Sc$_3$InGaN$_5$ (#160); r2SCAN (remark: doubtful); isotropic average of the lattice thermal conductivity tensor at 300 K 6.823 W m-1 K-1; lattice thermal conductivity in the c direction at 300 K 3.861 W m-1 K-1; isotopically pure lattice thermal conductivity κ$_{pure}$ at 300 K, averaged over x, y and z 6.844 W m-1 K-1
HgBeZn2S4 (R3m); r2SCAN (remark: doubtful: two programs disagree under PBEsol); isotropic average of the lattice thermal conductivity tensor at 300 K 2.644 W m-1 K-1; basal-plane (⊥ c) lattice thermal conductivity at T = 300 K 3.550 W m-1 K-1; lattice thermal conductivity in the c direction at 300 K 0.833 W m-1 K-1; isotopically pure lattice thermal conductivity κ$_{pure}$ at 300 K, averaged over x, y and z 2.730 W m-1 K-1
ZnSnP$_2$ (#115); r2SCAN; isotropic average of the lattice thermal conductivity tensor at 300 K 47.68 W m-1 K-1; basal-plane (⊥ c) lattice thermal conductivity at T = 300 K 49.84 W m-1 K-1; lattice thermal conductivity in the c direction at 300 K 43.37 W m-1 K-1; isotopically pure lattice thermal conductivity κ$_{pure}$ at 300 K, averaged over x, y and z 56.72 W m-1 K-1 [measured: ZnSnP2 (I-42d): thermal conductivity 4.2 W/(m K) (polycrystal, 300 K, flash thermal diffusivity)]
Zn$_2$SiO$_4$ (#122); PET-OMat-S (machine-learned potential); isotropic average of the lattice thermal conductivity tensor at 300 K 9.441 W m-1 K-1; basal-plane (⊥ c) lattice thermal conductivity at T = 300 K 9.310 W m-1 K-1; lattice thermal conductivity in the c direction at 300 K 9.704 W m-1 K-1; isotopically pure lattice thermal conductivity κ$_{pure}$ at 300 K, averaged over x, y and z 9.676 W m-1 K-1
Be$_2$SSe (#115), +1% (100) biaxial strain; PET-OMAD-S+D3(BJ) (machine-learned potential); isotropic average of the lattice thermal conductivity tensor at 300 K 96.50 W m-1 K-1; basal-plane (⊥ c) lattice thermal conductivity at T = 300 K 109.2 W m-1 K-1; lattice thermal conductivity in the c direction at 300 K 71.14 W m-1 K-1; isotopically pure lattice thermal conductivity κ$_{pure}$ at 300 K, averaged over x, y and z 133.0 W m-1 K-1
NaMgSb (#129); PET-OMat-S (machine-learned potential); isotropic average of the lattice thermal conductivity tensor at 300 K 1.641 W m-1 K-1; basal-plane (⊥ c) lattice thermal conductivity at T = 300 K 1.883 W m-1 K-1; lattice thermal conductivity in the c direction at 300 K 1.158 W m-1 K-1; isotopically pure lattice thermal conductivity κ$_{pure}$ at 300 K, averaged over x, y and z 1.678 W m-1 K-1
MgZnTe$_2$ (#115), 2/2 superlattice; r2SCAN; isotropic average of the lattice thermal conductivity tensor at 300 K 10.87 W m-1 K-1; basal-plane (⊥ c) lattice thermal conductivity at T = 300 K 11.72 W m-1 K-1; lattice thermal conductivity in the c direction at 300 K 9.155 W m-1 K-1; isotopically pure lattice thermal conductivity κ$_{pure}$ at 300 K, averaged over x, y and z 11.26 W m-1 K-1
sphalerite ZnTe, under 4 GPa pressure; r2SCAN (remark: doubtful); isotropic average of the lattice thermal conductivity tensor at 300 K 23.38 W m-1 K-1; isotopically pure lattice thermal conductivity κ$_{pure}$ at 300 K, averaged over x, y and z 24.96 W m-1 K-1 [measured: ZnTe (F-43m) at ambient pressure: thermal conductivity 18 W/(m K) (300 K)]
NaLiCo$_2$O$_4$ (#166), 2/2 superlattice; PET-MAD-S 1.6+D3(BJ) (machine-learned potential); isotropic average of the lattice thermal conductivity tensor at 300 K 23.85 W m-1 K-1; basal-plane (⊥ c) lattice thermal conductivity at T = 300 K 32.94 W m-1 K-1; lattice thermal conductivity in the c direction at 300 K 5.673 W m-1 K-1; isotopically pure lattice thermal conductivity κ$_{pure}$ at 300 K, averaged over x, y and z 24.12 W m-1 K-1
zinc-blende GeC (#216); PBEsol; isotropic average of the lattice thermal conductivity tensor at 300 K 263.1 W m-1 K-1; isotopically pure lattice thermal conductivity κ$_{pure}$ at 300 K, averaged over x, y and z 1002 W m-1 K-1
ZnHg$_3$S$_4$ (#215); PET-OMat-S (machine-learned potential); isotropic average of the lattice thermal conductivity tensor at 300 K 1.030 W m-1 K-1; isotopically pure lattice thermal conductivity κ$_{pure}$ at 300 K, averaged over x, y and z 1.035 W m-1 K-1
Mg$_3$HgZn$_4$Se$_8$ (#156); r2SCAN (remark: doubtful); isotropic average of the lattice thermal conductivity tensor at 300 K 3.341 W m-1 K-1; lattice thermal conductivity in the c direction at 300 K 1.001 W m-1 K-1; isotopically pure lattice thermal conductivity κ$_{pure}$ at 300 K, averaged over x, y and z 3.517 W m-1 K-1
NbCoSi (F-43m), +1.5% uniaxial strain along [111]; PET-OMat-S (machine-learned potential); isotropic average of the lattice thermal conductivity tensor at 300 K 28.32 W m-1 K-1; basal-plane (⊥ c) lattice thermal conductivity at T = 300 K 28.56 W m-1 K-1; lattice thermal conductivity in the c direction at 300 K 27.83 W m-1 K-1; isotopically pure lattice thermal conductivity κ$_{pure}$ at 300 K, averaged over x, y and z 28.46 W m-1 K-1
CaTiO$_3$ (#161); PET-OMAD-S+D3(BJ) (machine-learned potential); isotropic average of the lattice thermal conductivity tensor at 300 K 3.719 W m-1 K-1; basal-plane (⊥ c) lattice thermal conductivity at T = 300 K 3.589 W m-1 K-1; lattice thermal conductivity in the c direction at 300 K 3.980 W m-1 K-1; isotopically pure lattice thermal conductivity κ$_{pure}$ at 300 K, averaged over x, y and z 3.730 W m-1 K-1 [measured: CaTiO3 (Pnma): thermal conductivity 0.0439 W/(cm K), or 4.39 W/(m K) (335.2 K), thermal conductivity 4.7 W/(m K) (298 K), thermal conductivity 4.06 W/(m K) (polycrystal, 95.2% dense, 320 K, less the electrons' part, laser flash)]
LuSeF (Cmcm); PET-MAD-S 1.6 (machine-learned potential); isotropic average of the lattice thermal conductivity tensor at 300 K 5.424 W m-1 K-1; isotopically pure lattice thermal conductivity κ$_{pure}$ at 300 K, averaged over x, y and z 5.479 W m-1 K-1
MgZnO$_2$ (#186), under 3 GPa pressure; r2SCAN; isotropic average of the lattice thermal conductivity tensor at 300 K 39.08 W m-1 K-1; basal-plane (⊥ c) lattice thermal conductivity at T = 300 K 45.56 W m-1 K-1; lattice thermal conductivity in the c direction at 300 K 26.09 W m-1 K-1; isotopically pure lattice thermal conductivity κ$_{pure}$ at 300 K, averaged over x, y and z 42.82 W m-1 K-1
HfGeO$_4$ (#31); PBEsol (remark: doubtful: two programs disagree under PBEsol); isotropic average of the lattice thermal conductivity tensor at 300 K 11.55 W m-1 K-1; isotopically pure lattice thermal conductivity κ$_{pure}$ at 300 K, averaged over x, y and z 11.65 W m-1 K-1
zinc-blende CdS (#216), uniaxially strained by -1% along [001]; PET-OMAD-S (machine-learned potential); isotropic average of the lattice thermal conductivity tensor at 300 K 16.61 W m-1 K-1; basal-plane (⊥ c) lattice thermal conductivity at T = 300 K 16.68 W m-1 K-1; lattice thermal conductivity in the c direction at 300 K 16.45 W m-1 K-1; isotopically pure lattice thermal conductivity κ$_{pure}$ at 300 K, averaged over x, y and z 17.53 W m-1 K-1 [measured: unstrained CdS (P63mc): thermal conductivity 20 W/(m K) (300 K, approximate); unstrained CdS (greenockite, P63mc): thermal conductivity 14 W/(m K) (in the basal plane); unstrained CdS (phase not stated): thermal conductivity 0.2 W/(cm K) (along c, 300 K, lattice part)]
fluorite CdF$_2$ (#225); r2SCAN (remark: doubtful); isotropic average of the lattice thermal conductivity tensor at 300 K 4.536 W m-1 K-1; isotopically pure lattice thermal conductivity κ$_{pure}$ at 300 K, averaged over x, y and z 4.550 W m-1 K-1 [measured: thermal conductivity 4.3 W/(m K) (300 K)]
3R-WS2 (R3m), +2.4% uniaxial strain along [1-100]; PET-OMAD-S+D3(BJ) (machine-learned potential); isotropic average of the lattice thermal conductivity tensor at 300 K 110.3 W m-1 K-1; basal-plane (⊥ c) lattice thermal conductivity at T = 300 K 162.1 W m-1 K-1; lattice thermal conductivity in the c direction at 300 K 6.596 W m-1 K-1; isotopically pure lattice thermal conductivity κ$_{pure}$ at 300 K, averaged over x, y and z 140.7 W m-1 K-1 [measured: unstrained WS2 (P63/mmc): thermal conductivity 53 W/(m K) (bilayer), thermal conductivity 124 W/(m K) (in the basal plane, 295 K), thermal conductivity 1.7 W/(m K) (along c, 295 K)]
K2NiF4-type Ba$_2$SnO$_4$; r2SCAN; isotropic average of the lattice thermal conductivity tensor at 300 K 5.997 W m-1 K-1; basal-plane (⊥ c) lattice thermal conductivity at T = 300 K 6.608 W m-1 K-1; lattice thermal conductivity in the c direction at 300 K 4.777 W m-1 K-1; isotopically pure lattice thermal conductivity κ$_{pure}$ at 300 K, averaged over x, y and z 6.029 W m-1 K-1
antifluorite Li$_2$Te (#225); PET-OMat-S (machine-learned potential); isotropic average of the lattice thermal conductivity tensor at 300 K 6.949 W m-1 K-1; isotopically pure lattice thermal conductivity κ$_{pure}$ at 300 K, averaged over x, y and z 7.430 W m-1 K-1
zircon-type ScPO4 (I41/amd); PET-MAD-S 1.6 (machine-learned potential); isotropic average of the lattice thermal conductivity tensor at 300 K 15.02 W m-1 K-1; basal-plane (⊥ c) lattice thermal conductivity at T = 300 K 12.14 W m-1 K-1; lattice thermal conductivity in the c direction at 300 K 20.79 W m-1 K-1; isotopically pure lattice thermal conductivity κ$_{pure}$ at 300 K, averaged over x, y and z 15.05 W m-1 K-1
fluorite CeO$_2$, -0.8% (001) biaxial strain; PET-OMat-S (machine-learned potential); isotropic average of the lattice thermal conductivity tensor at 300 K 13.38 W m-1 K-1; basal-plane (⊥ c) lattice thermal conductivity at T = 300 K 13.03 W m-1 K-1; lattice thermal conductivity in the c direction at 300 K 14.09 W m-1 K-1; isotopically pure lattice thermal conductivity κ$_{pure}$ at 300 K, averaged over x, y and z 13.40 W m-1 K-1 [measured: unstrained CeO2 (Fm-3m): thermal conductivity 10.8 W/(m K) (300 K), thermal conductivity 11.5 W/(m K) (ceramic, 310.9 K, bulk density 6.20 g/cm3), thermal conductivity 11.7 W/(m K) (320 K)]